Simulation summary

* Co₃Rh₂ (Fmmm), P = 5 GPa: DFT-PBEsol density of electronic states g(E) within roughly 0.2 eV on either side of the Fermi level 1.616 states/eV per atom, spin polarization ratio near the Fermi energy -48.72 %, maximum spin magnetic moment on a single atom 1.765 μB
* In₂AgAu₂Co (R3m): DFT-r2SCAN volume 21.1 Å³ per atom
* Li₂HSbS₄ (P1): DFT-r2SCAN theoretical bandgap energy 2.32 eV
* GeSeTe, atomically thin sheet, ε_biax = +0.5% in plane: SOGGA density of electronic states g(E) within roughly 0.2 eV on either side of the Fermi level 0.549 states/eV per atom, total energy per atom referenced to zero strain 0.360 meV/atom, mean in-plane 2D stress (positive = tensile) 0.407 N/m
* C₆H₈Cl₄Hg₂N₂ (P-1): r²SCAN+D3(BJ) volume 13.7 Å³ per atom; vs measured: volume 13.95 Å³/atom (100 K, diffraction)
* SrClI (C2/m), lattice parameters set to CaClI values: r²SCAN+rVV10 effective mass of electrons 0.61 m_e
* Ni₂NpGe₂ (I4/mmm): PET-OMat-S (machine-learned potential) heat of formation -0.37 eV per atom
* InPt₂Ca₂ (Immm): HISS+SOC volume 22.6 Å³ per atom
* MoW₂SiC₄ (P3m1), P3m1 chemical order, 30% hetero-pairs: DFT (LDA) (remark: doubtful: it includes the strain energy of another functional's geometry) total energy minus that of the P3m1 configuration in which 20% of pairs are unlike -0.012 meV/atom
* ordered Ga₀.₇₅Al₀.₂₅P₀.₂₅As₀.₇₅ (Pmm2), -3% [100] uniaxial strain: DFT-HSE06 unit-cell parameter a 3.856 Å, b 7.956 Å, unit-cell parameter c 5.691 Å, ρ 4.678 g/cc, average distance from each atom to its closest neighbor 2.399 Å, shortest Ga nearest-neighbour distance 2.379 Å
* Ni₇Ca₃SiGe (R-3m), R-3m chemical order, 100% hetero-pairs: PET-OMat-S (machine-learned potential) heat of formation -0.37 eV per atom
* CrRaS₂ (P4/nmm), biaxially strained by +1.5% in the (001) plane: DFT-HSE06 maximum spin magnetic moment on a single atom 3.450 μB
* ordered Ga₀.₈₇₅Al₀.₁₂₅Se₀.₆₂₅S₀.₃₇₅ (P3m1), strained +6.75% in shear between [1-100] and [11-20]: PET-OMat-S+D3(BJ) (machine-learned potential) total energy per atom referenced to zero strain 11.90 meV/atom, shearing stress (τ) 2.380 GPa
* Nb₃TiTa₂C₆ (P3m1): optB88-vdW theoretical bandgap energy 0.00 eV
* Ni₆Pd₂CoFe₃ (P4mm), biaxially strained by +1% in the (110) plane: EAM (force field) total energy per atom referenced to zero strain 1.668 meV/atom, average in-plane normal stress (+ tensile, − compressive) 2.239 GPa
* CuAg₃ (Pmmn): MACE-MPA-0 (machine-learned potential) volume 16.6 Å³ per atom